DFT results

Zn3F7 in Cmmm was studied in r²SCAN+rVV10, where its volume equals 12.9 Å³/atom.
Within PBEsol, rhombohedral Ca$_{2}$AlNbO$_{6}$ in R-3, rhombohedral is found to have a volume of 11.0 Å³/atom.
As measured, Sc3PbB (Pm-3m) has a volume of 19.75 Å³/atom (diffraction). antiperovskite Sc$_{3}$PbB was studied in r2SCAN, where its volume equals 20.4 Å³/atom.
monoclinic (SCl$_{2}$)(I$_{2}$) in P2/c, monoclinic was studied in rev-vdW-DF2, where its volume equals 33.5 Å³/atom.